Simulation summary

When Pb3Se4Sr (Cmmm) is calculated with hybrid DFT (HSE06), the lattice parameter a is 8.779 Å, the b-axis length is 12.40 Å, the c-axis length is 4.384 Å, the calculated density is 7.131 g/cm³ and the mean nearest-neighbour distance is 3.100 Å.
When AlCrCu (P4/nmm) is calculated with DFT (PBEsol), the cell volume per atom is 12.2 Å³/atom.
When AlIr2Ti (I4/mmm) is calculated with PET-OMat-S (machine-learned potential) (remark: without LO-TO splitting), the highest phonon wavenumber at q = 0 (without LO–TO splitting) is 325 cm⁻¹.
When ordered Ga2S2Te0.5Se0.5 (Imm2) is calculated with DFT (LDA), the m_e* is 0.38 m0.
When AlCo3Ge2 (P6/mmm) is calculated with MACE-MPA-0 (machine-learned potential), the G_H is 86.91 GPa, the aggregate Young's modulus Y (VRH) is 221.3 GPa, the C11 is 271.9 GPa, the C12 is 113.9 GPa, the C13 is 82.35 GPa and the C33 is 368.4 GPa.
We ran DFT (r2SCAN) on CuIrSi2Zn4 (P-6m2) and found that its average DOS within approximately ±0.2 eV of the Fermi level is 0.261 states/eV per atom.
When Zn2Pb2AsP2Sb (C2) is calculated with DFT (PBEsol), the ΔH_f is 0.06 eV/atom.
We ran DFT (r2SCAN) on Sc3FeO (Pm-3m) (-1.5% biaxial strain in the (111) plane) (remark: without LO-TO splitting) and found that its highest phonon wavenumber at q = 0 (without LO–TO splitting) is 481 cm⁻¹.
When As5Ga6InSb2 (Imm2) (at 1.5 GPa) is calculated with DFT (PBEsol) (remark: without LO-TO splitting), the highest phonon wavenumber at q = 0 (without LO–TO splitting) is 265 cm⁻¹.
We ran DFT (PBEsol) on Cu3TiS2Te2 (Cmm2) and found that its cell volume per atom is 21.6 Å³/atom.
We ran hybrid DFT (HSE06) on AlTi3 (P6_3/mmc) and found that its ΔH_f is -0.30 eV/atom. Experiment gives it a formation enthalpy of -96 kJ/mol.
We ran DFT (r2SCAN) on KScSeTe (R3m) and found that its lattice parameter a is 4.146 Å, its c-axis length is 23.61 Å, its calculated density is 4.120 g/cm³ and its mean nearest-neighbour distance is 2.945 Å.
We ran optB86b-vdW on P2Te5 (C2/m) (on the lattice of As2Te5) and found that its calculated energy gap is 0.00 eV.
We ran DFT (r2SCAN) on AgI2Tl (I4/mcm) (at 3 GPa) and found that its calculated energy gap is 1.61 eV.
When AlBGa2N3P (Pm) is calculated with DFT (r2SCAN) (remark: without LO-TO splitting), the highest phonon wavenumber at q = 0 (without LO–TO splitting) is 843 cm⁻¹.
We ran DFT (PBEsol) on lithium niobite (LiNbO2) (-1% uniaxial strain along [11-20]) and found that its lowest optical phonon frequency at Γ (imaginary shown as negative) is 69.65 cm⁻¹, its ⟨ε_∞⟩ is 8.505 and its long-wavelength index of refraction (isotropic average) is 2.916.
We ran HSEsol on HgMn3STe3 (Amm2) (on the lattice of HgZn3STe3) and found that its maximum site-projected spin moment is 4.474 Bohr magnetons.
We ran DFT (PBEsol) on AgF4La (P4/mmm) (remark: doubtful) and found that its hole effective mass (harmonic mean over directions) is 6.447 m0.
We ran DFT (r2SCAN) on K2O6RuTa (Fm-3m) (remark: not the ground state; doubtful: the cells may be in different spin or electronic states, so their differences needn't come from the stated change) and found that its average DOS within approximately ±0.2 eV of the Fermi level is 0.177 states/eV per atom.
When BaCu3Pd2 (P6/mmm) is calculated with hybrid DFT (HSE06), the ΔH_f is -0.33 eV/atom.
We ran DFT (r2SCAN) on Br6PdSr (R-3) and found that its cell volume per atom is 30.8 Å³/atom.
We ran HISS on ordered Cs0.5Rb0.5YO2 (P-6m2) (on the lattice of CsRbLa2O4) and found that its calculated minimum direct energy gap is 5.047 eV.
When ordered MgGa1.5Al0.5O4 (R3m) is calculated with hybrid DFT (HSE06), the calculated minimum direct energy gap is 4.988 eV.
When WMoS4 (P-6m2) is calculated with r²SCAN+D3(BJ), the lattice parameter a is 3.169 Å, the c-axis length is 12.36 Å, the calculated density is 6.305 g/cm³, the mean nearest-neighbour distance is 2.403 Å, the minimum distance from S to its nearest neighbors is 2.400 Å and the longest S bond length in the first coordination shell is 2.405 Å.